DFT results

formula, space group, case, method, remark, result, lab value
hexagonal scandium manganese oxide (ScMnO3), No. 194, -, DFT-PBEsol, -, magnetic moment per atom 0.75 μ_B/atom, -
trigonal AuCuSnBi intermetallic, No. 156, -, DFT-PBE, doubtful, avg. Fermi velocity vF 7.938 10⁵ m/s, -
rhombohedral indium gallium nitride (InGa4N5), No. 160, -, DFT (LDA), -, lowest Γ-point phonon frequency excluding acoustic modes (imaginary reported as negative) 66.86 cm⁻¹, -
tetragonal palladium phosphide (Pd3P), No. 82, -, DFT-PBE, -, electronic DOS in a window of about ±0.4 eV centered on the Fermi energy 0.408 states/eV per atom, -
NaLiTe2, P63/mmc, +1.5% biaxial strain in the (0001) plane, DFT-PBEsol, -, lattice parameter a 4.847 angstrom; lattice parameter c 11.06 angstrom; density 4.207 g/cc; average nearest-neighbor distance ⟨dNN⟩ 3.002 angstrom; minimum first-shell distance around Li 3.096 angstrom; longest Li bond length in the first coordination shell 3.096 angstrom, -
MgZn5O6, Cm, -2.4% uniaxial strain along [100], rigid-ion Morse (force field), -, "E_strained − E_unstrained 2.075 meV/atom; σ (uniaxial, tension positive) -2.317 GPa", -
WSSe, P-3m1, P-3m1 order with 0% unlike pairs, PBE0, -, calculated Eg 2.04 eV, "WSSe (P3m1): optical gap 1.9 eV (film, 1 layer, 0 K, photoluminescence)"
tetragonal CoNi2Pd intermetallic, No. 119, -, EAM (force field), -, c44 86.39 GPa; VRH Poisson's ratio 0.341; longitudinal sound speed in the polycrystalline material 4.937 km/s; polycrystalline shear wave velocity 2.423 km/s; θD^el 352.8 K, -